formula; symmetry; case; theory; computed band gap [eV]; experiment
lithium tetraborate; No. 110; -; HSE06+D3; 8.0; optical gap = 7.3 eV (absorption edge)
wurtzite beryllium oxide; No. 186; on the r2SCAN structure; QSGW; 12.6; band gap = 10.6 eV (wurtzite)